Formula & Space group & System & Method & Remark & Result & experiment \\
\hline
Bi2SSeTe & R3m & isolated sheet, 3 ML & HSE06@PBE & doubtful & electron affinity 4.44 eV & - \\
Co2ThSi2 & I4/mmm & - & MACE-MPA-0 (machine-learned potential) & - & Hill shear modulus 81.08 GPa; polycrystalline Young's modulus (Hill) 206.2 GPa; elastic stiffness c11 253.9 GPa; elastic stiffness c12 91.48 GPa; elastic stiffness c13 104.9 GPa; elastic stiffness c33 243.9 GPa & - \\
NaAuF4 (sodium tetrafluoroaurate(III)) & I4/mcm & - & HSE06@PBE & doubtful & calculated largest eigenvalue gap in the neighborhood of the Fermi level 4.121 eV & - \\
SiGe & Pmma & As incorporated on the Ge sublattice (As_Ge) (next to 2 Ge and 2 Si), 1/16 substitution & DFT-PBE & - & cell parameter a 3.998 Å; b-axis lattice constant 3.966 Å; length of lattice vector c 11.16 Å; doped-site bond distance d_avg, averaged over the 4 nearest neighbours 2.495 Å; volumetric strain based on volume per atom 0.120 % & - \\
θ-aluminium oxide & C2/m & - & DFT-PBEsol & - & calculated bandgap energy 4.54 eV & band gap = 7.4 eV (θ) \\
TiTa2C3 & P-3m1 & B incorporated on the C sublattice (B_C) (next to 6 Ta), 1/12 substitution & DFT-PBEsol & - & substitution energy E_sub 0.13 eV & - \\
Mn3Ge & P63/mmc & - & PET-OMat-S (machine-learned potential) & - & volume 11.6 Å3/atom & - \\
Ti2CN & R-3m & (11-20) surface, 6.1 Å film & DFT-PBE & - & work function 3.70 eV & - \\
MoW2Nb & Pmmm & Ta incorporated on the Nb sublattice (Ta_Nb), 25% Ta doping & DFT-PBEsol & - & electronic DOS in a window of about ±0.4 eV centered on the Fermi energy 0.450 states/eV per atom & - \\
MnSb & P63/mmc & (11-20) surface, 4.0 Å film & DFT-r2SCAN & - & work function 4.56 eV & - \\
ScGe2SbSe5 & P3m1 & Cl incorporated on the Se sublattice (Cl_Se) (next to 3 Sc), 20% Cl doping & r2SCAN+rVV10 & - & cell parameter a 3.717 Å; length of lattice vector c 19.41 Å; doped-site bond distance d_avg, averaged over the 3 nearest neighbours 2.643 Å & - \\
HfSSe & P3m1 & isolated sheet, 4 ML & PBE+D3(BJ) & - & calculated minimum direct band gap 1.516 eV & - \\
galena (lead sulphide) & - & - & DFT-PBEsol & - & Hill shear modulus 32.27 GPa; polycrystalline Young's modulus (Hill) 82.30 GPa; elastic stiffness c11 146.5 GPa; elastic stiffness c12 18.33 GPa; elastic stiffness c44 19.60 GPa; Poisson's ratio ν_H in the Hill approximation 0.275 & shear modulus = 31.9 GPa (galena, single crystal, 298 K), Young's modulus = 71.5 GPa (galena), C11 = 127 GPa (rock salt, 300 K), C12 = 29.8 GPa (galena, single crystal, 298 K), C44 = 24.8 GPa (galena, single crystal, 298 K), Poisson's ratio = 0.27 (295 K, Voigt-Reuss-Hill average of measured elastic constants) \\
PtSnS4 & C2/m & isolated sheet, 2 ML & DFT-PBE & - & ionization potential 6.17 eV & - \\
TaMo3S6Se2 & Pm & - & SCAN & doubtful: it includes the strain energy of another functional's geometry & enthalpy of formation -0.91 eV/atom & - \\
FeSi-type RuSi & P213 & (001) surface, 11.7 Å film & DFT-PBE & doubtful: it includes the strain energy of another functional's geometry & surface energy per unit area 2.20 J m-2 & - \\
AlScAs2 & R-3m & S incorporated on the As sublattice (S_As), 7.14% S doping & DFT-PBE & - & electronic DOS in a window of about ±0.4 eV centered on the Fermi energy 0.252 states/eV per atom & - \\
SnVS3Se & P21/m & - & DFT (LDA) & - & magnetization M 0.07 μB per atom & - \\
AlScY2N4(11-20) surface & R3m & 8.2-Å-thick slab & DFT-PBE & - & surface energy per unit area 1.94 J m-2 & - \\
Ga5As4Sb(010) surface & Cm & 4.1-Å-thick slab & DFT-PBEsol & - & surface energy per unit area 0.52 J m-2 & - \\
SnMg2GeO6 & Cm & - & DFT-PBEsol & doubtful: the cell and its end members may not have kept one structure & ΔE_mix vs. Cm MgGeO3 and Cm MgSnO3 9.244 meV atom⁻¹ & - \\
InAuO2 & R-3m & neutral Au on the In site (Au_In), 28 atoms per supercell & AM05 & - & electronic DOS in a window of about ±0.4 eV centered on the Fermi energy 0.300 states/eV per atom & - \\
C16 Zr2Ni & I4/mcm & (101) surface, 4.1 Å film & DFT-PBE & - & calculated bandgap energy 0.00 eV & bulk Zr2Ni (I4/mcm): band gap = 0 eV (a metal, no gap) \\
Zr2Ga & I4/mcm & neutral O interstitial, 24-atom cell, Zr-rich & DFT-PBE & doubtful: it includes the strain energy of another functional's geometry & formation energy E_f -4.78 eV & - \\